First-principles data

Calculations on a neutral O-site vacancy in rhombohedral Ag7Nb8O24 (space group R3) with r²SCAN yield a change in net magnetic moment per vacancy of -1.58 μB. With r²SCAN, we obtain for MgNi3Ga2 (space group P-3m1) a net magnetic moment μ of 0.0 Bohr magnetons per atom. With r2SCAN+rVV10, we obtain for monoclinic LiAl5Sb4Te2 (space group Cm) a D_calc of 4.19 g/cm³, an energy relative to the most stable decomposition products of 41 meV per atom and a cohesive energy Ec of 3.44 eV atom⁻¹. With r2SCANh, we obtain for PbBi4Ge5O18 (space group Pm) a computed smallest direct gap of 3.22 eV and a D_calc of 6.53 g/cm³. Calculations on CsCa2PdSbO6 (space group C2/c) with HSE yield a computed band gap of 3.5 eV. With HSE, we obtain for tetragonal Ba3HfO5 (space group P4/ncc) a computed band gap of 4.1 eV. With r2SCAN+rVV10, we obtain for a (010) slab of orthorhombic MgB7 (magnesium heptaboride) (space group Imma) (remark: from the mean of two faces 0.5 eV apart) a semilocal EA of 2.90 eV and an E_vac − E_VBM (semilocal DFT) of 4.56 eV. Calculations on a neutral vanadium-site vacancy in hexagonal ordered VSe0.75S0.25 (space group P-6m2) (V-rich) with r²SCAN yield a ΔEf of 1.4 eV. With r²SCAN, we obtain for tetragonal TaGe2 (tantalum digermanide) (space group I4/mmm) a computed band gap of 0.0 eV. Experiment gives TaGe2 (C40, P6222) a band gap of 0 eV (a metal, no gap). With HSE, we obtain for tetragonal BaCuTeF (space group P4/nmm) a computed band gap of 1.9 eV. As measured, it has a band gap of 2.3 eV. With r²SCAN, we obtain for hexagonal Zr2N2Te (space group P6_3/mmc) a net magnetic moment μ of 0.0 Bohr magnetons per atom. Calculations on a (101) slab of tetragonal NaCu4Cd2ZnGa4 (space group P4/mbm) with r²SCAN yield a surface energy of 0.8 J/m2. Calculations on tetragonal Y2IrO6 (space group P4_2/mnm) with r²SCAN yield a bulk elastic modulus of 169 GPa. Calculations on triclinic Al3NbO4(PO4)2 (space group P-1) with r²SCAN yield a volume per atom of 11 A^3/atom. With r²SCAN, we obtain for monoclinic La2Ta2C3 (space group C2/m) (remark: the magnetic order is undecided) a largest atomic magnetic moment of 0.03 μB, a saturation magnetization of 0.03 T and an absolute DOS spin polarization at EF of 4 %. With r²SCAN, we obtain for WC-type molybdenum phosphide a bulk elastic modulus of 230 GPa. In experiments on it, the bulk modulus is 213 GPa (WC-type hexagonal, powder, 300 K, high-pressure synchrotron XRD). With r2SCAN+rVV10, we obtain for trigonal PdAlTe2 (space group P-3m1) a D_calc of 5.80 g/cm³, an energy relative to the most stable decomposition products of 189 meV per atom, a cohesive energy Ec of 3.65 eV atom⁻¹ and a DOS at EF of 0.33 per eV per atom. Calculations on triclinic LiCu15B16OSe31 (space group P1) with r2SCANh yield a volume per atom of 17 A^3/atom. Calculations on triclinic Ca4CuHf3O12 (space group P-1) with r²SCAN yield a computed band gap of 0.0 eV. With HSE, we obtain for tetragonal SrRuGe (space group P4/nmm) a computed band gap of 0.0 eV. Calculations on a (11-1) slab of monoclinic ordered AgIn0.5Ga0.5SeS (space group C2) with r2SCAN+rVV10 (remark: from the mean of two faces 0.3 eV apart) yield an E_vac − E_VBM (semilocal DFT) of 5.82 eV and a semilocal EA of 4.89 eV. Calculations on orthorhombic Al3SbTe3 (space group C222_1) with a search for surface states (r2SCAN+rVV10) yield a computed combined extension of occupied and unoccupied surface states into the gap of 0.34 eV, a computed extent of occupied surface states into the band gap of 0.00 eV and a computed band gap narrowing due to unoccupied surface states of 0.34 eV. Calculations on SrBe4O5 (space group C2) with r²SCAN yield a volume per atom of 10 A^3/atom. Calculations on triclinic Ni(BF4)F (space group P-1) with r2SCAN+U+rVV10 yield a volume per atom of 11 A^3/atom.